DFT-PBE run on GePbCSn (Pmm2) finished: density of states within about 0.2 eV of the Fermi level = 0.338 states/eV per atom, mean Fermi velocity = 6.297 10⁵ m/s
PBEsol+D3(BJ) run on 2H-tin disulfide, ε_biax = +2% in the (0001) plane finished: volume = 21.4 Å³/atom
PBE+U run on orthorhombic Al₂Fe₃O₆ (Pnnm, No. 58) finished: largest spin moment on one atom = 3.740 μB
DFT (LDA) run on rhombohedral KNbO3 (R3m), +2% biaxial strain in the (0001) plane (remark: doubtful) finished: hole mass (harmonic mean over directions) = 1.565 m_e
GLLB-SC run on cubic CsPbBr3 (Pm-3m) finished: hole mass (harmonic mean over directions) = 0.179 m_e; vs observed: CsPbBr3 (Pnma): hole mass = 0.24 m_e (single crystal, angle-resolved photoelectron spectroscopy)
DFT-PBEsol run on rock-salt tantalum carbide finished: bulk modulus = 351 GPa; vs observed: bulk modulus = 330 GPa
DFT-HSE06 run on hexagonal GaInAl₂O₆ (P6̄m2, No. 187) finished: calculated smallest direct gap = 3.432 eV
DFT-PBEsol run on cubic LaCd₄K (F4̄3m, No. 216) finished: volume = 26.0 Å³/atom
HSEsol run on monoclinic Mo₃WO₁₂ (Pm, No. 6) finished: calculated smallest direct gap = 3.510 eV
PBE+D3 run on orthorhombic ZnSnO₃ (zinc metastannate) (Pnma, No. 62) finished: calculated smallest direct gap = 0.886 eV; vs observed: ZnSnO3 (R-3): band gap = 3.7 eV (powder, optical absorption)
DFT-PBEsol run on trigonal AlGaIn₂Sb₄ (P3m1, No. 156), ε_biax = -2.4% in the (0001) plane finished: lowest optical phonon at the zone centre (negative if imaginary) = 24.50 cm⁻¹
DFT-PBEsol run on LiInO2 (I41/amd), -2.4% biaxial strain in the (001) plane finished: static permittivity = 19.6